According to HSE06 with spin-orbit coupling, monoclinic Li2 S4 Sn1 Zn1 (space group Pc, #7) has a computed band gap of 3.4 eV. Measurements on Li2 S4 Sn1 Zn1 (Pc) find a band gap of 2.87 eV (powder, diffuse reflectance).

At the r2SCAN meta-GGA level, orthorhombic Gd1 Ge1 Pb8 (space group Cmcm, #63) shows a computed band gap of 0.0 eV.